| formula | symmetry | system | functional | calculated smallest direct gap [eV] | expt. |
|---|---|---|---|---|---|
| zinc blende BeSe | F-43m, no. 216 | under an applied pressure of 5 GPa | PBEsol | 4.708 | BeSe (zincblende, F-43m) at ambient pressure: smallest direct gap 5.5 eV (direct gap at zone centre) |
| wurtzite ZnTe | - | - | HSE06@PBE | 2.245 | ZnTe (P63mc): band gap 2.3 eV (nanostructure, micro-photoluminescence of single nanowires at room temperature) |
| BaCO3 | R3m, no. 160 | under uniaxial strain of +4.5% in the [0001] direction | GW (G0W0 from PBE) | 6.964 | - |
| wurtzite BeO | P63mc | at 5 GPa | LDA | 8.271 | BeO (wurtzite, P63mc) at ambient pressure: band gap 10.6 eV |
| In2AlAs3 | Imm2, no. 44 | in the unit cell of In2AlP3 | HSE06@PBE | 1.731 | - |
| orthorhombic SiS2 | - | +3.6% [100] uniaxial strain, lateral dimensions fixed | LDA | 2.688 | - |
| 2H-SiC | P6_3mc, no. 186 | -0.5% equibiaxial strain in (10-10) | r²SCAN+rVV10 | 4.440 | unstrained SiC (cubic, F-43m): smallest direct gap 6.0 eV (300 K) |
| Li2PdO2 | Immm, no. 71 | -2.25% [010] uniaxial strain, lateral dimensions fixed | PBE | 1.605 | - |
| Cu2O | Pn-3m, no. 224 | +1% equibiaxial strain in (001) | PBE+D3 | 0.466 | unstrained Cu2O (Pn-3m): band gap 2.2 eV (direct) |
| rock-salt MgSe | Fm-3m | +1.5% uniaxial strain along [110] | r2SCAN | 3.277 | unstrained MgSe (zincblende, F-43m): band gap 4.0 eV |
| antiperovskite Rb3AuO | Pm-3m | - | r²SCAN+rVV10 | 0.282 | - |
| B2AsSb | R3m, no. 160 | (11-20) plane strained biaxially by +4.5%, remaining dimensions unchanged | HSE06@PBE | 1.499 | - |